We ran G₀W₀@PBEsol on Cu3GeMg2 (P63/mmc) (start: PBEsol) and found that its lifetime of electrons at 2 eV by G0W0 from PBEsol is 13.8 fs, its inelastic mean free path of electrons at 2 eV by G0W0 from PBEsol is 9.1 nm, its lifetime of holes at 2 eV by G0W0 from PBEsol is 14.1 fs, its inelastic mean free path of holes at 2 eV by G0W0 from PBEsol is 4.8 nm and its inelastic mean free path of electrons at 5 eV by G0W0 from PBEsol is 2.4 nm.
When TiVN (P4/nmm) is calculated with PBEsol with the coupling to phonons, the Sommerfeld coefficient γ is 3.76 mJ/(mol K²).
When Cu2O4RaSr (P4/mmm) is calculated with Boltzmann equation in r²SCAN+U (remark: without scattering by spins), the ratio of the best direction's lattice thermal conductivity to the worst's at 300 K by the Boltzmann equation in r2SCAN+U is 2.37, the lattice thermal conductivity in its worst direction at 300 K by the Boltzmann equation in r2SCAN+U is 2.75 W/(m K), the mean lattice thermal conductivity at 300 K by the Boltzmann equation in r2SCAN+U is 5.27 W/(m K) and the mean lattice thermal conductivity in r2SCAN+U at 300 K in grains of 50 nm is 3.2 W/(m K).
When ZnBeTe2 (I-42d) (temperature: 300) is calculated with r²SCAN, the lattice thermal conductivity along c at 300 K by the Boltzmann equation in r2SCAN is 15.08 W/(m K).
When Hf4NO (P21/c) is calculated with r²SCAN, the bulk modulus is 187 GPa.
We ran r²SCAN, from the Fermi surface on ZrPdSb (Pnma) and found that its mean plasma frequency is 2.49 eV.
We ran r²SCAN on Na12Hg (Im-3) and found that its volume is 35.0 Å³ per atom.
When the (1 0 0) face of kyawthuite (BiO4Sb) is calculated with r²SCAN+rVV10, the ionization energy is 5.61 eV.
We ran r²SCAN+rVV10 on Al2Sn2O7 (C2/c) and found that its largest acousto-optic figure of merit for longitudinal sound is 0.61 10⁻¹⁵ s³/kg, its largest Brillouin figure n⁷p²/ρv is 24.6 10⁻⁹ m² s/kg, its change of the mean refractive index with pressure is 0.19 10⁻³ per GPa and its largest stress-optic coefficient is 6.05 per TPa.
When Cl2I2Ta (0 0 1) (Immm) is calculated with r²SCAN+rVV10, the surface energy is 0.16 J/m².
We ran r²SCAN on Mg2ScSn (P4/mmm) and found that its magnetic moment is 0.00 μB per atom.
When BaCuTe2 (1 1 0) (P21/c) is calculated with r²SCAN, the surface energy is 0.28 J/m².
We ran PBEsol+DMFT at 600 K with no U on the anions and a fixed double counting on Fe11O12 (P-1) (double counting: fixed, bands: pbesol, kelvin: 600, wavelength: 633) (remark: as a metal, which may be false) and found that its reflectance at 633 nm by DMFT is 25 %, its weight of the conductivity under 0.5 eV by DMFT, as a share of the bands' is 11 %, its solar absorptance of a metal's flat surface by DMFT is 73 % and its daylight transmittance of a metal's 10 nm film by DMFT is 60 %.
We ran perturbation theory (r²SCAN) on In5S7Tl (P21/m) and found that its electronic permittivity, as AMSET was given it is 8.0.
When CrLiO7P2 (C2) is calculated with Boltzmann equation in r²SCAN+U, the share of the lattice thermal conductivity that is tunnelling between modes at 300 K by the Boltzmann equation in r2SCAN+U is 17.12 % and the mean width of the phonons, as a share of their frequency, at 300 K by the Boltzmann equation in r2SCAN+U is 6.38 %.
When CaCu2Se3SiTe (1 1 1) (Cm) is calculated with r²SCAN, the surface energy is 0.40 J/m².
When Cu7Li2Zn3 (Fmmm) is calculated with r²SCAN, the calculated band gap is 0.00 eV.
We ran r²SCAN, with independent particles on CdMgZr2 (P4mm) and found that its film's extinction coefficient k at 193 nm is 1.83, its film's refractive index n at 193 nm is 0.87 and its thickness for an optical density of 3 at 193 nm is 63 nm.
We ran PBE0 on F5KZr (P-1) and found that its static dielectric constant is 10.6.
When AlO6Sc3 (R-3) (temperature: 300, mass of: Al, mass: 200.0) is calculated with Boltzmann equation in r²SCAN, with Al's mass set to 200, the share of the heat-carrying phonons' scattering that is by four-phonon collisions at 300 K by the Boltzmann equation in r2SCAN, with one element's mass changed is 2.3 %, the free path beyond which half of the heat is carried at 300 K by the Boltzmann equation in r2SCAN, with one element's mass changed is 105.1 nm, the lattice thermal conductivity along a at 300 K by the Boltzmann equation in r2SCAN, with one element's mass changed is 11.26 W/(m K), the lattice thermal conductivity along b at 300 K by the Boltzmann equation in r2SCAN, with one element's mass changed is 11.26 W/(m K) and the lattice thermal conductivity along c at 300 K by the Boltzmann equation in r2SCAN, with one element's mass changed is 10.55 W/(m K).
When BNbTa (Cmcm) is calculated with r²SCAN+rVV10, the density is 11.59 g/cm³, the energy above competing phases is 37 meV/atom, the cohesive energy is 7.72 eV/atom and the states at Fermi level is 0.50 per eV per atom.
When the (20-21) surface of Tb2NiSi3 (P6/mmm) (no spin) is calculated with r²SCAN, the surface energy is 1.41 J/m².
We ran r²SCAN+U on V4Mo2O13 (P1) and found that its formation energy is -2.18 eV per atom.
When beta-Li3O4Ta (C2/c) is calculated with HSE06, the volume is 9.3 Å³ per atom. Measurements on it find a volume of 9.39 Å³/atom (diffraction).
We ran derived from AMSET without the carriers' screening of phonons (r²SCAN's bands fitted to HSE06's, with spin-orbit coupling), and from the phonons' Boltzmann equation (r²SCAN) on M'-O4TaY (P2/c) and found that its peak figure of merit with holes at 600 K for the lattice scaled from 300 K is 0.0422.
When InS3Si (P1) is calculated with r²SCAN+rVV10, the density is 3.37 g/cm³, the energy above competing phases is 23 meV/atom and the cohesive energy is 4.05 eV/atom.
When Hf3N4Zr (R-3m) is calculated with r²SCAN, the volume is 11.7 Å³ per atom.
We ran HSE06 on Al2GeMgN4 (I-42m) and found that its calculated least direct gap is 4.71 eV.
We ran r²SCANh on BaGe2O5 (P21/c) and found that its electronic permittivity is 3.22, its lowest optical vibration at Γ is 63 cm⁻¹ and its highest vibration at Γ, with the longitudinal shift is 898 cm⁻¹.
When PbFCl-type OSZr is calculated with r²SCAN, the magnetic moment is 0.00 μB per atom.
We ran r²SCAN on antiperovskite BrLi3O (Pm-3m) and found that its volume is 12.3 Å³ per atom. In the lab, it shows a volume of 13.35 Å³/atom (diffraction).
When Na2CN2 (C2/m) is calculated with r²SCAN, the formation energy is -0.58 eV per atom.